Calculations on BaMg3TiN4 (space group #88) with r²SCAN yield a V/N of 14 Å³/atom.

With r²SCAN, we obtain for ZrNb2B2 (space group #127) a V/N of 13 Å³/atom.

With HSE, we obtain for ThZnP2 (space group #156) a V/N of 24 Å³/atom.

With r²SCAN, we obtain for LiZnP (space group P-4m2) a V/N of 16 Å³/atom. In the lab, LiZnP (F-43m) shows a volume of 16.08 Å³/atom (diffraction).

Calculations on NpIr2 (space group #227) with r²SCAN yield a V/N of 18 Å³/atom. In the lab, it shows a volume of 17.46 Å³/atom (diffraction).

With r²SCAN, we obtain for YTc2Si2 (space group I4/mmm) a V/N of 17 Å³/atom.

Calculations on Ta3S (space group #129) with r²SCAN yield a V/N of 18 Å³/atom.

With GGA-PBE, we obtain for SrYbIn2Sn2 (space group P-6m2) a V/N of 31 Å³/atom.

Calculations on CaPt3Au2 (space group P6/mmm) with r²SCAN yield a V/N of 19 Å³/atom.

With r²SCAN, we obtain for FeSi4P4 (space group #1) a V/N of 16 Å³/atom.

With r²SCAN, we obtain for BaGa2Se2S2 (space group #66) a V/N of 28 Å³/atom.

With rev-vdW-DF2, we obtain for ordered Mg0.25Cd0.75Se (space group #121) a V/N of 28 Å³/atom.

Calculations on CaCu2S2 (space group P-3m1) with r²SCAN+rVV10 yield a V/N of 17 Å³/atom.

Calculations on HoCuSnCl6 (space group #146) with GGA-PBEsol yield a V/N of 27 Å³/atom.

Calculations on KAuPo2 (space group P4/mbm) with r²SCAN+rVV10 yield a V/N of 34 Å³/atom.

Calculations on Na2HfH6 (space group P-62m) with r²SCAN yield a V/N of 13 Å³/atom.

With r²SCAN+rVV10, we obtain for LiBi2 (space group #225) a V/N of 27 Å³/atom.

With r²SCAN, we obtain for α-TeO2 (space group #92) a V/N of 15 Å³/atom. In experiments on it, the volume is 14.70 Å³/atom (diffraction).

Calculations on ScCrC2 (space group #59) with GGA-PBEsol yield a V/N of 10 Å³/atom.

Calculations on Sc3I5Br (space group #156) with r²SCAN+rVV10 yield a V/N of 32 Å³/atom.

Calculations on BiGaO3 (space group #6) with r²SCAN yield a V/N of 13 Å³/atom.

With r²SCAN, we obtain for LiCoAl5 (space group #123) a V/N of 15 Å³/atom.

Calculations on YPd2Be3 (space group #191) with GGA-PBEsol yield a V/N of 14 Å³/atom.

Calculations on ThSe2Cl2 (space group #2) with r²SCAN+rVV10 yield a V/N of 30 Å³/atom.